DFT results

[DFT-PBE] LaGaO3 in Imma, +0.75% uniaxial strain along [001]: volume = 12.2 Å³ per atom [measured: unstrained LaGaO3 (Pnma): volume = 11.78 Å³/atom (diffraction)]
[DFT-PBEsol] MnZn3 in Pm-3m (remark: not the ground state): volume = 13.0 Å³ per atom [measured: volume = 14.38 Å³/atom (diffraction)]
[MACE-MPA-0 (machine-learned potential)] CuMgSSe in P3m1: volume = 22.4 Å³ per atom
[DFT (r2SCAN)] Li2S4SnSr in I-42m, at 1 GPa: volume = 21.9 Å³ per atom [measured: Li2S4SnSr (I-42m) at ambient pressure: volume = 21.94 Å³/atom (296 K, diffraction)]
[DFT-PBEsol] BCCe in I4mm: volume = 15.2 Å³ per atom
[DFT-PBEsol] wurtzite magnesium sulphide in P6_3mc, started as wurtzite: volume = 22.5 Å³ per atom [measured: MgS (Fm-3m): volume = 17.61 Å³/atom (diffraction)]
[DFT-PBE] AsGa4P2Sb in Pmm2: volume = 23.6 Å³ per atom
[MACE-MPA-0 (machine-learned potential)] GePb2Sn in P-4m2: volume = 35.5 Å³ per atom
[DFT (r2SCAN)] GeSi4Sn3 in P2, +2% uniaxial strain along [010]: volume = 25.7 Å³ per atom
[DFT-PBE] CGe7 in Amm2: volume = 20.8 Å³ per atom
[DFT-PBE] Cu2HfSi4Zr in P4mm: volume = 15.5 Å³ per atom
[DFT-PBE] sodium niobium oxide in Pm-3m: volume = 12.6 Å³ per atom [measured: volume = 12.24 Å³/atom (diffraction)]